Computed values

Formula	Space group	System	Method	Remark	Result	experimental value
MgSb2O6	P-421m, no. 113	-	r2SCAN	doubtful	hole effective mass m_h* harmonically averaged over directions 5.817 m_e	-
calcium magnesium copper arsenide CaMgCu2As2	P-3m1, no. 164	-	PBEsol	-	heat of formation -0.6 eV atom⁻¹	-
GaIn3P4O16	C2, no. 5	-	MS2	doubtful: it includes the strain energy of another functional's geometry	heat of formation -1.9 eV atom⁻¹	-
TaPb2 intermetallic	Fddd, no. 70	uniaxial strain ε = +2% along [010]	PBEsol	-	volume 24 Å³/atom	-
YCuPb intermetallic	P63/mmc, no. 194	-	r2SCAN	-	frequency of the lowest Γ-point optical mode (negative values denote imaginary frequencies) -90.49 cm^-1	-
MoCr4Ga intermetallic	F-43m, no. 216	-	PET-OMat-S (machine-learned potential)	-	volume 13 Å³/atom	-
Hf5AlRh4 intermetallic	P4/mmm, no. 123	at a pressure of 6 GPa	PBEsol	-	electronic DOS in a window of about ±0.2 eV centered on the Fermi energy 0.770 states/eV per atom	-
CdMnGe2As4	I-4, no. 82	-	PBEsol+DMFT	-	long-time d-shell moment in the paramagnet (maximum over sites) 4.235 μB; maximum instantaneous local moment of a d shell 4.299 μB	-
Al7P6Sb	Cm, no. 8	at a pressure of 2 GPa	r2SCAN	-	lattice parameter a 12.95 Å; unit cell dimension b 3.909 Å; length of lattice vector c 11.72 Å; calculated density 2.791 g/cm3; average distance from each atom to its closest neighbor 2.369 Å; minimum first-shell distance around Sb 2.569 Å	-
Sn2STe	P4/mmm, no. 123	-	PET-OMat-S (machine-learned potential)	doubtful: it includes the strain energy of another functional's geometry	relative total energy (Amm2 phase taken as zero) 18.69 meV atom⁻¹	-
pyrite-type PdSe2	-	at a pressure of 5 GPa	PBEsol	-	volume 18 Å³/atom	PdSe2 (Pbca) at ambient pressure: volume = 21.20 Å³/atom (diffraction)
NiAs-type MoN	P63/mmc	-	WC	-	electronic DOS in a window of about ±0.2 eV centered on the Fermi energy 0.472 states/eV per atom; Fermi velocity averaged over the Fermi surface 6.897 10⁵ m/s	-
MoTi4GeSi2	Imm2, no. 44	-1.2% equibiaxial strain in (001)	r2SCAN+SOC	-	electronic DOS in a window of about ±0.2 eV centered on the Fermi energy 0.590 states/eV per atom	-
V4Pd3Pt intermetallic	Fmm2, no. 42	-	PBEsol	-	electronic DOS in a window of about ±0.2 eV centered on the Fermi energy 1.173 states/eV per atom	-
NbScSrBaO6	R3, no. 146	-	GW (G0W0@r2SCAN)	-	calculated direct gap E_g,dir 4.654 eV	-
GaCuOS	P21/c, no. 14	-	M06-HF	-	energy at which optical absorption first reaches 10 per micrometre 7.756 eV; spectral reflectance at 589 nm 8.314 %; refractive index at 589 nm 1.810; extinction coefficient at 589 nm 0.000; refractive index at 193 nm 2.007; extinction coefficient at 193 nm 0.000	-